NiPt₅Co₂Si₈ in Cm by MACE-MPA-0 (machine-learned potential) (remark: without LO-TO splitting) → highest Γ-point phonon frequency 400 cm^-1
ordered AlSb₀.₅As₀.₅ in P4̄m2 by RPBE (remark: without LO-TO splitting) → highest Γ-point phonon frequency 344 cm^-1
wurtzite Si₀.₅Ge₀.₅, -1% uniaxial strain along [1-100] by PW91 (remark: without LO-TO splitting) → highest Γ-point phonon frequency 401 cm^-1 [experiment: Si0.5Ge0.5 (diamond-type random alloy, Fd-3m): highest zone-centre phonon = 490 cm⁻¹ (film, 300 K, Raman scattering)]
CoPd5Ge2Si in Pm by MACE-MPA-0 (machine-learned potential) (remark: without LO-TO splitting) → highest Γ-point phonon frequency 333 cm^-1
Ga₂In₂As₃Sb in P3m1 by GFN1-xTB (tight binding) (remark: without LO-TO splitting) → highest Γ-point phonon frequency 249 cm^-1
gold(I) chloride (AuCl) in I4₁/amd by DFT-PBEsol (remark: without LO-TO splitting) → highest Γ-point phonon frequency 329 cm^-1
In2GaP3 in I-4m2, on the lattice of In2GaAs3 by PET-OMAD-S (machine-learned potential) (remark: without LO-TO splitting) → highest Γ-point phonon frequency 294 cm^-1
ordered In₀.₅Al₀.₅P in P4̄m2, +1.6% biaxial strain in the (001) plane, other dimensions held by DFT (LDA) (remark: without LO-TO splitting) → highest Γ-point phonon frequency 399 cm^-1
TiNa₄P₂O₉ in Cmme, +2% uniaxial strain along [001] by DFT-PBEsol (remark: without LO-TO splitting) → highest Γ-point phonon frequency 1149 cm^-1
VO2 in P42/mnm, on the lattice of SnO2 by DFT-PBEsol (remark: without LO-TO splitting) → highest Γ-point phonon frequency 436 cm^-1 [experiment: unstrained VO2 (low-temperature phase, P21/c): highest zone-centre phonon = 710 cm⁻¹ (infrared-active, E perpendicular to a_m, infrared spectroscopy)]
4H-zinc sulfide in P6₃mc, +1.2% biaxial strain in the (0001) plane by DFT-PBE (remark: without LO-TO splitting) → highest Γ-point phonon frequency 320 cm^-1 [experiment: unstrained ZnS (F-43m): highest zone-centre phonon = 278 cm⁻¹ (at 16 K, by Raman scattering)]
InCoFe₂ in P4/mmm by DFT-PBE (remark: without LO-TO splitting) → highest Γ-point phonon frequency 250 cm^-1
HfSSe in P2₁/m, +1.6% uniaxial strain along [001], other dimensions held by SevenNet-l3i5+D3(BJ) (machine-learned potential) (remark: without LO-TO splitting) → highest Γ-point phonon frequency 312 cm^-1
NbTaLiNaO₆ in C2 by MACE-MPA-0 (machine-learned potential) (remark: without LO-TO splitting) → highest Γ-point phonon frequency 735 cm^-1
tetragonal tungsten trioxide in P4/ncc, at 8 GPa by vdW-DF-C09 (remark: without LO-TO splitting) → highest Γ-point phonon frequency 1089 cm^-1
Cd₂GeSiO₆ in R3, +1.6% uniaxial strain along [0001] by DFT-r2SCAN (remark: without LO-TO splitting) → highest Γ-point phonon frequency 738 cm^-1
rock salt indium nitride, -0.75% uniaxial strain along [001] by MACE-MPA-0 (machine-learned potential) (remark: without LO-TO splitting) → highest Γ-point phonon frequency 245 cm^-1 [experiment: InN (F-43m): highest zone-centre phonon = 457 cm⁻¹ (film, Raman scattering)]
ordered ZnS₀.₅Se₀.₅ in P4̄m2 by DFT-PBEsol (remark: without LO-TO splitting) → highest Γ-point phonon frequency 285 cm^-1
manganese(II) fluoride (MnF₂), 2D form by DFT-PBE (remark: without LO-TO splitting) → highest Γ-point phonon frequency 364 cm^-1
Al3As2Sb in I-4m2 by DFT-PBEsol (remark: without LO-TO splitting) → highest Γ-point phonon frequency 366 cm^-1
VThB₄ in Cmmm by PET-MAD-S 1.6 (machine-learned potential) (remark: without LO-TO splitting) → highest Γ-point phonon frequency 916 cm^-1
TaSiCSn in Pmm2 by PET-OMat-S (machine-learned potential) (remark: without LO-TO splitting) → highest Γ-point phonon frequency 807 cm^-1
AlCuNiW in P4mm by DFT-PBE (remark: without LO-TO splitting) → highest Γ-point phonon frequency 301 cm^-1
ordered Ge₀.₇₅Si₀.₂₅ in P3m1, -1% uniaxial strain along [0001] by DFT (LDA) (remark: without LO-TO splitting) → highest Γ-point phonon frequency 406 cm^-1